When C14 ZrCr2 in P63/mmc is calculated with DFT (r2SCAN), the mean density of states in a window of roughly ±0.4 eV centred on E_F is 0.849 states/eV per atom.

We ran GLLB-SC on ZrGeSi2O8 in C2 and found that its CBM effective mass is 0.78 mₑ.

When monoclinic Pb3Hf2SnO9 in Cm is calculated with DFT-PBEsol, the average volume per atom is 14.0 Å³ per atom.

When fluorite CdF2 in Fm-3m (+2% biaxial strain in the (111) plane, other dimensions held) is calculated with GW (G0W0@PBE), the calculated lowest direct band-gap energy E_dir is 5.861 eV. In the lab, unstrained CdF2 (Fm-3m) shows a smallest direct gap of 8.4 eV.

We ran DFT-PBEsol on orthorhombic NiGe in Pnma (+1.6% uniaxial strain along [100], other dimensions held) and found that its average nearest-neighbour interatomic distance is 2.333 Å, its smallest first-neighbour distance of nickel is 2.333 Å and its maximum distance from Ni to its first-shell neighbors is 2.789 Å.

We ran DFT-PBE on RbCuCrN2 in P-4m2 (remark: doubtful: it includes the strain energy of another functional's geometry) and found that its ΔH_f is 0.03 eV/atom.

We ran rVV10 on trigonal ordered WS0.5Se0.75Te0.75 in P3m1 and found that its average volume per atom is 22.4 Å³ per atom.

When InGaAl2O6 in R3 (+2% uniaxial strain along [0001], other dimensions held) is calculated with DFT-PBEsol, the strain energy is 3.813 meV/atom and the uniaxial normal stress (compression negative) is 6.524 GPa.

When InAl5N5As in P3m1 is calculated with TPSS, the mean density of states in a window of roughly ±0.4 eV centred on E_F is 0.117 states/eV per atom.

We ran revTPSS on tetragonal AgLi3H8N4 in I-4 (-3% biaxial strain in the (001) plane) and found that its CBM effective mass is 0.52 mₑ.

We ran DFT-PBEsol on trigonal LiSbTe2 in P-3m1 (-1% uniaxial strain along [0001]) and found that its lowest zone-center optical phonon frequency (negative if imaginary) is 72.23 cm⁻¹.

When cubic Mg2Sn (on the lattice of Mg2Pb) is calculated with WC (remark: doubtful), the mean density of states in a window of roughly ±0.2 eV centred on E_F is 0.083 states/eV per atom.

When rhombohedral AuAgO8Br2 in R3m (at 1.5 GPa) is calculated with PBE+D3(BJ), the average volume per atom is 22.2 Å³ per atom.

When rhombohedral As2FeGaO6 in R3 (on the lattice of Sb2FeGaO6) is calculated with DFT-PBEsol, the total magnetic moment per atom is 0.50 μB per atom.

We ran PW91 on a two-dimensional crystal of IrRuCl6 (+2% uniaxial strain along a shortest lattice vector, other dimensions held) and found that its calculated bandgap energy is 0.00 eV.

When MgCd2 in Fd-3m (on the lattice of MgZn2) is calculated with DFT (r2SCAN), the ν_VRH is 0.321, the speed of sound (longitudinal, polycrystalline) is 6.428 km s⁻¹, the shear sound speed (polycrystalline) is 3.298 km s⁻¹ and the Debye temperature from elastic constants is 436.0 K.

When cubic WS3 in Pm-3m is calculated with PET-OMAD-S (machine-learned potential), the lowest zone-center optical phonon frequency (negative if imaginary) is 48.42 cm⁻¹.

We ran DFT (r2SCAN) on orthorhombic RuPd2Ir3Si3 in Amm2 and found that its density is 12.70 g/cm³, its average nearest-neighbour interatomic distance is 2.392 Å, its length of lattice vector a is 3.779 Å, its b-axis lattice constant is 10.54 Å, its c is 6.401 Å and its average distance from the Ir site to its 12 nearest neighbors is 2.721 Å.

When cubic Hg3As2 in Pn-3m is calculated with DFT-PBE, the mean density of states in a window of roughly ±0.2 eV centred on E_F is 0.514 states/eV per atom.

We ran SevenNet-l3i5 (machine-learned potential) on rhombohedral ordered Cd0.5Zn0.5Se in R3m (+4.5% biaxial strain in the (0001) plane, other dimensions held) and found that its lowest zone-center optical phonon frequency (negative if imaginary) is 46.95 cm⁻¹.

We ran WC on monoclinic HfPtS2Se2 in Pm (+6.75% shear strain between [010] and [100]) (remark: doubtful) and found that its CBM effective mass is 0.52 mₑ.

When perovskite-type YRh3B (+4.5% biaxial strain in the (110) plane, other dimensions held) is calculated with DFT (r2SCAN), the calculated bandgap energy is 0.00 eV. In experiments on unstrained YRh3B (Pm-3m), the band gap is 0 eV (a metal, no gap).

We ran AM05 on hexagonal GaP and found that its calculated bandgap energy is 1.35 eV. Experiment gives GaP (wurtzite, P63mc) a band gap of 2.13 eV (nanostructure, 4 K).

We ran WC on β-HgS and found that its G_Hill is 15.05 GPa, its VRH Young's modulus is 41.65 GPa, its C11 is 70.05 GPa, its C12 is 54.58 GPa, its C44 is 23.44 GPa and its ν_VRH is 0.384. In the lab, HgS (F-43m) shows a C11 of 81.3 GPa (cubic), a C12 of 62.2 GPa (cubic) and a C44 of 26.4 GPa (cubic).